crystal & space group & case & functional & calculated E$_{g}$^dir [eV] & experimental value \\
\hline
BaTiO3 & Amm2 & -1.5% uniaxial strain along [010] & r²SCAN0 & 4.841 & unstrained BaTiO3 (tetragonal, P4mm): smallest direct gap 3.13 eV (single crystal, 298 K, from k^2 extrapolation, optical absorption edge) \\
tetragonal O$_{3}$PbTi & P4mm & under biaxial strain of +1.2% in the (100) plane & MS2 & 2.589 & - \\
ordered PbSe$_{0.25}$S$_{0.75}$ & Pm$\bar{3}$m & - & DFT-r2SCAN & 0.467 & - \\
ordered Ga$_{0.6}$Al$_{0.4}$N & I$\bar{4}$m2 & +0.5% uniaxial deformation along [001] & WC & 2.323 & Ga0.6Al0.4N (alloy, wurtzite, P63mc): band gap 4.22 eV (film, 295 K, optical transmission) \\
ordered HfS$_{1.75}$Se$_{0.25}$ & P3m1 & - & HSE06@PBE & 1.758 & - \\
ordered Sn$_{0.375}$Si$_{0.625}$ & Pmm2 & - & B3LYP & 0.974 & - \\
AlAs$_{2}$Ga$_{2}$P & I$\bar{4}$m2 & - & GW (G₀W₀@PBEsol) & 1.869 & - \\
Ge3Si3N8 & R3 & -3% biaxial strain in the (0001) plane & PBE0@PBE & 5.744 & - \\
zinc-blende CdTe & F-43m & +4.5% shear strain between [110] and [001] & HSE06@PBE & 1.320 & unstrained CdTe (F-43m): band gap 1.44 eV \\
GaIn$_{2}$P$_{3}$ & P3m1 & in the In$_{2}$AlP$_{3}$ lattice & DFT-r2SCAN & 0.980 & - \\
cubic O$_{3}$SrTi & - & under biaxial strain of -1% in the (110) plane & DFT-PBEsol & 2.095 & unstrained O3SrTi (perovskite, Pm-3m): smallest direct gap 3.75 eV (ellipsometry) \\
2H-CuInO2 & P63/mmc & - & GW (G₀W₀@PBE) & 1.902 & - \\
calcite-type BGaO$_{3}$ & - & -1% uniaxial deformation along [1$\bar{1}$00] & DFT-PBEsol & 4.198 & - \\
I$_{2}$N$_{2}$TiZr & Pmm2 & - & r²SCAN+rVV10 & 0.715 & - \\
MgZnO2 & P4/mmm & +1% uniaxial strain along [100] & DFT-HSE06 & 4.881 & MgZnO2 (alloy, P63mc): band gap 4.5 eV (film) \\
O$_{8}$Si$_{3}$Zr & R3m & in the GeSi$_{3}$O$_{8}$ lattice & DFT-HSE06 & 6.133 & - \\